DFT results

Formula; Space group; System; experiment; Theory; Remark; Result
Ta4Ni2C; Fd-3m; -; -; DFT (r2SCAN); -; "⟨ε_2^inter⟩ (λ = 800–2500 nm) 35.7; average 700–1350 nm optical absorption per particle volume for a small spherical nanoparticle in water 4.83 μm² per μm³; average 400–700 nm optical absorption per particle volume for a small spherical nanoparticle in water 11.4 μm² per μm³"
SrMg2P2; P-3m1, trigonal; -; -; hybrid DFT (HSE06); -; "calculated minimum direct band gap 2.98 eV; calculated SOC-corrected band gap 2.09 eV"
monoclinic zinc molybdate; -; temperature: 300; -; DFT-PBEsol; -; PBEsol phonon thermal conductivity in the c direction at 300 K from the Boltzmann transport equation 5.22 W m-1 K-1
P2TeSe2; C2/m, monoclinic; -; -; hybrid DFT (HSE06); -; calculated energy gap 0.88 eV
1T-Li2NiO2; -; -; -; hybrid DFT (HSE06); -; calculated energy gap 5.19 eV
TaReSi; P-62m, hexagonal; -; -; r2SCAN+rVV10; -; formation energy -0.53 eV/atom
Zr4BN2; C2/m, monoclinic; spin-orbit: if heavy; -; phonons alone in r2SCAN, at 300 K; -; "resistivity due to electron-phonon scattering at 300 K 38.16 uOhm cm; r2SCAN electron mean free path at 300 K, including any spin-orbit correction 5.8 nm"
TaGe; P213, cubic; -; -; DFT-PBEsol; -; compression modulus 190 GPa
Th5C; R-3m, rhombohedral; -; -; Ziman's formula (on r2SCAN's electron-phonon coupling, with PBEsol's spin-orbit correction); -; r2SCAN phonon-limited temperature coefficient of resistivity α at 300 K with any correction for spin-orbit coupling 0.355 % per K
CdBeSe2; I-42d, tetragonal; -; -; hybrid DFT (HSE06); -; calculated energy gap 2.81 eV
LaPaTe4; R-3m, rhombohedral; -; -; r2SCANh; -; formation energy -1.34 eV/atom
wurtz-stannite AgCd2GaS4; -; -; -; DFT (r2SCAN); -; "lattice thermal conductivity along the a axis at 300 K from the Boltzmann transport equation with r2SCAN 2.05 W m-1 K-1; BTE-calculated b-direction phonon thermal conductivity κ_ph at 300 K in r2SCAN 1.85 W m-1 K-1; κ_L along c at 300 K (r2SCAN-BTE) 2.06 W m-1 K-1; phonon MFP at 50% of cumulative κ_L at 300 K from the Boltzmann transport equation with r2SCAN 89.7 nm; lattice contribution to the thermal conductivity at 300 K (directional average, single isotope per element, r2SCAN + BTE) 2.00 W m-1 K-1; proportion of heat-carrying phonon scattering due to four-phonon interactions in an r2SCAN BTE calculation at 300 K 23.4 %"
Cd4BeTe5; I-4, tetragonal; -; -; r2SCAN+rVV10; -; "calculated density 5.74 g/cc; formation energy ΔE_cp relative to the most competing phases 11 meV per atom; E_coh 2.65 eV/atom"
lanthanum tritelluride (LaTe3); Cmcm, orthorhombic; -; -; r2SCAN+D4; -; formation energy -1.25 eV/atom
Cu2SiSe3; Cc; -; -; AMSET without the carriers' screening of phonons (r2SCAN's bands fitted to HSE06's, with spin-orbit coupling); -; "AMSET-predicted Seebeck coefficient α at 600 K for 10¹⁹ cm⁻³ electron doping -175 uV/K; polar optical phonon scattering rate of electrons in the pure crystal at 600 K 21.7 per ps; polar optical phonon (POP) fraction of intrinsic electron scattering at 600 K 85 %; AMSET n-type conductivity at 600 K for n = 10¹⁹ cm⁻³ 268 S/cm"
Hg2Ni2OF6; Fd-3m; -; volume 12.51 Å³/atom (diffraction); DFT (r2SCAN); -; volume per atom 12.6 Å³ per atom
inverse perovskite La3SnN; -; -; -; r2SCAN, for the best-conducting or the mean polarisation; above a zero of ε1 at 1.51 eV that is too damped to count; first plasmon energy E_p (best-conducting or mean polarisation) 10.96 eV
chalcopyrite MgSnAs2; I-42d, tetragonal; carriers: electrons; -; HSE06 with spin-orbit coupling where it matters, at 300 K; -; m*_DOS,e (HSE06) 0.09 m₀
Zn3Mo2O9; P21/m; -; -; strained cells' levels (r2SCAN, without spin-orbit coupling); -; conduction-band deformation potential 0.7 eV
GdNiAl; P-62m, hexagonal; -; -; DFT (r2SCAN); -; volume per atom 18.3 Å³ per atom
Rb2OsO2F4; C2/m; -; -; BSE on r2SCAN; -; "X-ray linear dichroism (XLD) at the fluorine K edge 2.64 Mb; Bethe-Salpeter exciton binding energy E_b of the first F 1s absorption peak 2.1 eV"
monoclinic silver antimony sulfide; C2/c, monoclinic; -; band gap 1.7 eV (miargyrite); r2SCAN+rVV10; -; calculated energy gap 1.48 eV
Cu2Mn3TiS8; R-3m, rhombohedral; -; -; DFT (r2SCAN); -; net magnetic moment μ 0.79 μB per atom
LiGaPo2; I-42d; -; -; hybrid DFT (HSE06); -; calculated minimum direct band gap 1.39 eV